compound; space group; system; expt.; theory; remark; atomic volume [Å3/atom]
cubic AlInGa₆Sb₈; F-43m; at 0.5 GPa; -; PET-MAD-S 1.6 (machine-learned potential); -; 29.4
Nd2O3; P-3m1; +1.5% biaxial strain in the (0001) plane; unstrained Nd2O3 (P321): volume 15.35 Å³/atom (diffraction); PET-OMat-S (machine-learned potential); -; 15.9
rock-salt MnTe; Fm-3m; -; volume 26.73 Å³/atom (diffraction); DFT (PBEsol); not the ground state; 22.0
rhombohedral Ag₂TaSbO₆; R-3; -; -; PET-OMat-S (machine-learned potential); -; 12.3